formula; space group; case; theory; remark; result; experimental value
trigonal Zn2SeTe; P3m1, No. 156; -1% biaxial strain in the (10-10) plane; DFT (PBE); -; volume 26.2 Å³ per atom; -
InBN2; P3m1; -; rev-vdW-DF2; doubtful: it includes the strain energy of another functional's geometry; formation energy 0.10 eV per atom; -
wurtzite SiGe; P63mc; -; GFN1-xTB (tight binding); -; "shear modulus (Hill average) 37.59 GPa; Young's modulus (Hill average) 96.76 GPa; energy relative to the P3m1 structure 13.66 meV/atom"; -
In2AlAs2Sb; Imm2; +2.4% uniaxial strain along [001]; DFT (PBE); -; volume 30.0 Å³ per atom; -
trigonal zinc silicon nitride; P3m1, No. 156; -; DFT (PBEsol); doubtful; "mean electronic relative permittivity 6.017; long-wavelength refractive index (mean over directions) 2.453"; ZnSiN2 (Pna21): refractive index 2.18 (film, at 676.4 nm, in the basal plane, TM guided mode, assumed to be n_y)
alpha-W2C; P-3m1; -; WC; -; "density of states within about 0.2 eV of the Fermi level 0.467 states/eV per atom; mean Fermi velocity 6.900 10⁵ m/s"; -
In5PAs2Sb2; R3m; +3% biaxial strain in the (0001) plane; DFT (PBE); -; strain normal to the (0001) plane -1.654 %; -
Er2Cr3Cu; Cmmm; -; DFT (PBE); -; "lattice constant a 8.633 Å; lattice constant b 14.88 Å; lattice constant c 3.583 Å"; -
NbFe6Sn6; P6/mmm; -; SevenNet-0 (machine-learned potential); -; lowest optical phonon at the zone centre (negative if imaginary) -49.27 cm⁻¹; -
rhombohedral BiAlO3; -; -2.4% uniaxial strain along [0001]; GLLB-SC; doubtful: the k-points may have missed a band edge, or a crossing of bands; hole mass (harmonic mean over directions) 1.420 m_e; -
hexagonal SnZnS2; P-6m2, No. 187; -; rev-vdW-DF2; -; electron effective mass 0.67 electron masses; -
LiNiP2; P21/c; -; DFT (PBE); -; largest spin moment on one atom 0.000 μB; -
rhombohedral ScBiAl2O6; R32, No. 155; -; DFT (PBE); -; hole mass (harmonic mean over directions) 1.332 m_e; -
Ge3Si3N8; P-6; -; DFT (PBEsol); -; "lattice constant a 7.835 Å; lattice constant c 2.995 Å; density 4.320 g/cm³; mean distance to the nearest neighbour 1.766 Å; shortest distance from N to its first shell of neighbours 1.736 Å; longest distance from N to its first shell of neighbours 1.856 Å"; -
trigonal In2GaAlN4; P3m1, No. 156; +2.4% uniaxial strain along [0001]; GLLB-SC; -; hole mass (harmonic mean over directions) 0.422 m_e; -
monoclinic GaAl5PAs5; Cm, No. 8; -; DFT (r2SCAN); -; calculated band gap 1.73 eV; -
rhombohedral Ti3W3Ru7; R3m, No. 160; -1.2% biaxial strain in the (0001) plane; DFT (PBEsol); -; "density of states within about 0.4 eV of the Fermi level 1.171 states/eV per atom; energy relative to the unstrained cell 6.519 meV/atom; mean in-plane stress, positive in tension -5.731 GPa"; -
orthorhombic GaB2N3; Imm2, No. 44; -; DFT (PBEsol); -; "lowest optical phonon at the zone centre (negative if imaginary) 277.6 cm⁻¹; mean electronic relative permittivity 5.231; long-wavelength refractive index (mean over directions) 2.287"; -
orthorhombic Ba3Al2Si2; Immm, No. 71; -; DFT (PBEsol); -; volume 30.3 Å³ per atom; volume 29.86 Å³/atom (diffraction)
rhombohedral MgZnO2; R-3m, No. 166; -3% uniaxial strain along [0001]; DFT-LDA; -; volume 9.1 Å³ per atom; -
cubic Sr2CuSbO6; Fm-3m, No. 225; +1% uniaxial strain along [001]; DFT (PBEsol); -; "density of states within about 0.2 eV of the Fermi level 0.332 states/eV per atom; largest spin moment on one atom 0.000 μB; energy relative to the unstrained cell 0.269 meV/atom; uniaxial stress, positive in tension 0.616 GPa"; -
rhombohedral Cu3AsSe3S; R3m, No. 160; -; PET-OMat-S (machine-learned potential); -; bulk modulus 30 GPa; -
tetragonal RuCoAl2; I41/amd, No. 141; -; MACE-MPA-0 (machine-learned potential); -; formation energy -0.63 eV per atom; -
rhombohedral antimony; R-3m, No. 166; at 4.5 GPa; DFT (PBE); doubtful; density of states within about 0.2 eV of the Fermi level 0.173 states/eV per atom; -